Computed values

Ti5In (space group Cmmm); r²SCAN; maximum local magnetic moment: 1.15 μ_B; μ_0M: 0.00 T; unsigned degree of spin polarisation at E_F: 0.00 %; energy of the lowest non-ferromagnetic order relative to the ferromagnetic state: -47 meV per magnetic atom
BaMn₂O₄ (space group Pbcm, No. 57); r²SCAN; maximum local magnetic moment: 3.11 μ_B; μ_0M: 0.00 T; energy of the lowest non-ferromagnetic order relative to the ferromagnetic state: -96 meV per magnetic atom
Mn₁₂Ge₅ (space group I4/m, No. 87); r²SCAN; maximum local magnetic moment: 3.85 μ_B; μ_0M: 0.65 T; unsigned degree of spin polarisation at E_F: 62 %; energy of the lowest non-ferromagnetic order relative to the ferromagnetic state: -79 meV per magnetic atom
Eu2VO4 (space group I4/mmm); r²SCAN (remark: the magnetic order is undecided); maximum local magnetic moment: 6.47 μ_B; μ_0M: 0.00 T; unsigned degree of spin polarisation at E_F: 0.00 %; energy of the lowest non-ferromagnetic order relative to the ferromagnetic state: -1 meV per magnetic atom
monoclinic Sr₂FeWO₆; HSE; maximum local magnetic moment: 3.48 μ_B; μ_0M: 0.00 T; energy of the lowest non-ferromagnetic order relative to the ferromagnetic state: -5 meV per magnetic atom; vs lab value: ordered moment = 3.86 μB (for Fe, 10 K, neutron powder diffraction)
A-site-ordered perovskite TmCu₃Mn₄O₁₂; r²SCAN (remark: 4f moments left out); maximum local magnetic moment: 2.70 μ_B; μ_0M: 0.62 T; unsigned degree of spin polarisation at E_F: 100 %; energy of the lowest non-ferromagnetic order relative to the ferromagnetic state: -88 meV per magnetic atom
MgV₂O₅ (space group Cmcm, No. 63); r2SCAN+U; maximum local magnetic moment: 0.70 μ_B; μ_0M: 0.00 T; energy of the lowest non-ferromagnetic order relative to the ferromagnetic state: -3 meV per magnetic atom
LaTaN₃ (space group Imma, No. 74); r²SCAN; maximum local magnetic moment: 0.32 μ_B; μ_0M: 0.17 T; unsigned degree of spin polarisation at E_F: 84 %; energy of the lowest non-ferromagnetic order relative to the ferromagnetic state: 12 meV per magnetic atom
Bi₁₆FeSn₁₅O₅₆ (space group P1̄, No. 2); r²SCAN; maximum local magnetic moment: 1.71 μ_B; μ_0M: 0.02 T
Hf3V2Ge3 (space group P63/mcm); r2SCAN+rVV10; maximum local magnetic moment: 1.32 μ_B; μ_0M: 0.00 T; unsigned degree of spin polarisation at E_F: 0.00 %; energy of the lowest non-ferromagnetic order relative to the ferromagnetic state: -78 meV per magnetic atom
Mn₅Ge (space group Cmmm, No. 65); r²SCAN (remark: the magnetic order is undecided); maximum local magnetic moment: 3.88 μ_B; μ_0M: 0.00 T; unsigned degree of spin polarisation at E_F: 0.00 %
In₇V₈ReO₃₂ (space group C2/m, No. 12); r²SCAN (remark: the magnetic order is undecided); maximum local magnetic moment: 1.05 μ_B; μ_0M: 0.04 T; energy of the lowest non-ferromagnetic order relative to the ferromagnetic state: 0.0 meV per magnetic atom
W₂FeB₂ (space group P4/mbm, No. 127); r²SCAN; maximum local magnetic moment: 2.39 μ_B; μ_0M: 0.00 T; unsigned degree of spin polarisation at E_F: 0.00 %; energy of the lowest non-ferromagnetic order relative to the ferromagnetic state: -64 meV per magnetic atom
infinite-layer CaCuO₂; r2SCAN+rVV10; maximum local magnetic moment: 0.47 μ_B; μ_0M: 0.00 T; energy of the lowest non-ferromagnetic order relative to the ferromagnetic state: -39 meV per magnetic atom; vs lab value: ordered moment = 0.51 μB (for Cu)
TbCo₂Ni₃ (space group Cmmm, No. 65); r²SCAN (remark: 4f moments left out); maximum local magnetic moment: 1.89 μ_B; μ_0M: 0.65 T; unsigned degree of spin polarisation at E_F: 48 %; energy of the lowest non-ferromagnetic order relative to the ferromagnetic state: 21 meV per magnetic atom
δ-LiV2O5 (space group Cmcm); r²SCAN; maximum local magnetic moment: 0.35 μ_B; μ_0M: 0.00 T; energy of the lowest non-ferromagnetic order relative to the ferromagnetic state: -12 meV per magnetic atom